MgPtIn [#107]; PBEsol; volume: 17.7 Å³ per atom
niobium oxide arsenate (NbAsO₅) [#85]; HSE06; volume: 12.9 Å³ per atom
Mn₆Co₅Ge [#65]; r2SCAN; volume: 12.1 Å³ per atom
Hg₄S₃Te [#6]; HSE06; volume: 28.2 Å³ per atom
Mg₂CuNiGe₂ [#72]; r2SCAN; volume: 16.0 Å³ per atom
MgY₂Zn₄ [#12]; r2SCAN; volume: 19.9 Å³ per atom
Ba₂AgCuO₄ [#123]; PBEsol; volume: 15.5 Å³ per atom
TiNi₂Si₆ [#164]; r2SCAN; volume: 14.1 Å³ per atom
Sc₂AgAuAl₂ [#143]; r²SCAN+D3(BJ)-ATM; volume: 18.3 Å³ per atom
Cd2SnSiP4 [Ama2]; SG4; volume: 22.9 Å³ per atom
KBiSe2 [R3m]; HSE06; volume: 30.8 Å³ per atom [measured: KBiSe2 (R-3m): volume 30.22 Å³/atom (298 K, diffraction)]
MgCdSSe [#8]; HSE06; volume: 25.8 Å³ per atom